PBEsol run on NaMnAs (space group P4/nmm, tetragonal) finished: a = 4.029 Å, c lattice constant = 7.026 Å, mass per unit volume = 4.451 g/cm3, average nearest-neighbor distance = 2.664 Å, shortest bond length from Na to its first coordination sphere = 3.033 Å, d_max from Na to its first coordination shell = 3.512 Å; vs experiment: a = 4.206, c = 7.077 Å (diffraction), density 4.09 g/cm³ (Cu2Sb type, measured density)